Simulation summary

compound & symmetry & case & theory & volume [Å³ per atom] & measured \\
\hline
chalcopyrite copper indium ditelluride & - & - & r2SCAN & 30.3 & volume = 29.33 Å³/atom (diffraction) \\
KRbZnSe2 & Ima2 & - & r2SCAN+D3(BJ) & 30.1 & - \\
Ca$_3$InO & Pm$\bar{3}$m & at 2 GPa & r2SCAN & 22.2 & - \\
In$_3$GaSe$_3$S & R3m & - & rVV10 & 28.5 & - \\